DFT results

| formula | symmetry | case | method | remark | result | experimental value |
|---|---|---|---|---|---|---|
| Mg₂AsCl | P3m1, #156 | - | PBE+D3(BJ) | - | C33 95.04 GPa; C44 10.08 GPa | - |
| Sr₂TaO₂S₂ | Imm2, #44 | - | vdW-DF-C09 | - | volume per atom 19.3 Å³/atom | - |
| tin oxide (SnO₂) | P3₂21, #154 | - | PBE | - | lowest ω_opt(Γ) (< 0 if imaginary) 95.95 cm-1 | - |
| MgCd2MnS4 | Pm | - | HSE06 | - | net magnetic moment μ 0.62 Bohr magnetons per atom | - |
| ordered Ga₀.₅Al₀.₅N | R3m, #160 | - | PBEsol | - | a-axis lattice constant 3.139 Å; cell length c 15.37 Å; theoretical density 4.738 g/cm3; average nearest-neighbor distance 1.905 Å; min. N–1NN distance 1.888 Å; maximum distance from N to its first-shell neighbors 1.957 Å | - |
| TaNbCN | Cm, #8 | Cm order with 62% unlike pairs | PET-OMat-S (machine-learned potential) | - | volume per atom 11.3 Å³/atom | - |
| SnMgGe₂N₄ | Cm, #8 | - | vdW-DF | - | computed lowest direct bandgap 1.504 eV | - |
| In2Ga2N3Sb | Pm | - | PET-MAD-S 1.6 (machine-learned potential) | without LO-TO splitting | ω_max(Γ) 661 cm-1 | - |
| NiAs-type CoSb | P6₃/mmc, #194 | - | AM05 | - | volume per atom 16.4 Å³/atom | volume 17.03 Å³/atom (diffraction) |
| molybdenum tin telluride (Mo₃SnTe₈) | - | 2D sheet, +1.2% biaxial strain in its plane | PBE+D3(BJ) | - | density of electronic states g(E) within roughly 0.2 eV on either side of the Fermi level 0.482 states/eV per atom; ΔE vs. the undeformed cell 2.742 meV per atom; mean normal membrane stress (tension positive) 1.800 N/m | - |
| HfS2 | - | sheet | HSEsol | - | E_vac − E_CBM 4.97 eV | - |
| Zr₄O₇Te | Pmm2, #25 | - | PBEsol | - | E_form -3.04 eV per atom | - |
| cuprite-type Ag₂O | - | +0.8% uniaxial strain along [110] | PBE | without LO-TO splitting | ω_max(Γ) 516 cm-1 | unstrained Ag2O (Pn-3m): highest zone-centre phonon 540 cm⁻¹ (powder, 300 K, far-infrared absorption) |
| K₂SeBr₆ | Fm-3m, #225 | +1% uniaxial strain along [110], other dimensions held | r2SCAN | - | average nearest-neighbor distance 2.831 Å; min. K–1NN distance 3.709 Å; maximum distance from K to its first-shell neighbors 3.747 Å | - |
| tungsten zirconium sulfide (WZrS₄) | P1, #1 | - | PBEsol | doubtful: it includes the strain energy of another functional's geometry | E − E(I-4 ordering) -49.18 meV per atom | - |
| tungsten ruthenium silicide (WRuSi) | F-43m, #216 | - | r2SCAN+rVV10 | - | E_form -0.18 eV per atom | - |
| gallium arsenide (GaAs) | - | -2.4% biaxial strain in the (001) plane | PW91 | - | volume per atom 23.5 Å³/atom | unstrained GaAs (F-43m): volume 22.59 Å³/atom (diffraction) |
| tantalum silicide (TaSi) | Cmmm, #65 | - | r2SCAN | - | lowest ω_opt(Γ) (< 0 if imaginary) -97.06 cm-1 | - |
| indium selenide (InSe) | - | 2D sheet | PBE | - | direction-averaged hole mass m_h (harmonic mean) 3.862 m_0 | - |
| Ir₂Cu intermetallic | I4/mcm, #140 | - | PBEsol | - | a-axis lattice constant 6.117 Å; cell length c 4.316 Å; theoretical density 18.43 g/cm3; average nearest-neighbor distance 2.394 Å; min. Ir–1NN distance 2.512 Å; maximum distance from Ir to its first-shell neighbors 2.819 Å | - |
| ordered Sc₀.₇₅Al₀.₂₅N | C2/m, #12 | +6.75% shear strain between [100] and [010] | r2SCAN | - | computed lowest direct bandgap 1.763 eV | - |
| TaWCrC | P-3m1 | +2.4% uniaxial strain along [0001], other dimensions held | r2SCAN | - | density of electronic states g(E) within roughly 0.2 eV on either side of the Fermi level 0.780 states/eV per atom | - |
| iridium platinum palladium silicide (IrPt₂PdSi₄) | Pm, #6 | -1.5% uniaxial strain along [010], other dimensions held | PBEsol | - | average nearest-neighbor distance 2.402 Å; min. Pd–1NN distance 2.395 Å; maximum distance from Pd to its first-shell neighbors 2.893 Å | - |
| Cd4SSe2Te | Cm | - | PBEsol | - | E_form -0.51 eV per atom | - |
| cobalt platinum germanide (Co₈Pt₄Ge₅) | I4/m, #87 | - | PBE | - | largest single-site spin moment (m_max) 0.700 μ_B | - |
| Fe4Pd | R-3m | - | BLYP | - | net magnetic moment μ 2.24 Bohr magnetons per atom | - |
| sodium copper palladium fluoride (Na₄CuPdF₈) | P-1, #2 | +0.8% biaxial strain in the (100) plane | HSE06 | - | net magnetic moment μ 0.07 Bohr magnetons per atom | - |
| Au3Ag2Cu2In2 | P3m1 | - | PBEsol | - | density of electronic states g(E) within roughly 0.2 eV on either side of the Fermi level 0.274 states/eV per atom | - |
| tantalum niobium titanium nitride (TaNb₂TiN₄) | R3m, #160 | on the lattice of TaNb2VN4 | PBE | - | computed energy gap 0.00 eV | - |
| lead tin titanium oxide (Pb₂SnTiO₆) | Pmm2, #25 | - | r2SCAN | without LO-TO splitting | ω_max(Γ) 722 cm-1 | - |
| spinel Si₃N₄ | - | - | GLLB-SC | - | computed lowest direct bandgap 5.890 eV | band gap 4.8 eV (cubic spinel, powder, soft X-ray absorption and emission spectroscopy) |
| tin tungsten oxide (SnWO₅) | C2, #5 | - | mBJ | - | computed energy gap 3.37 eV | - |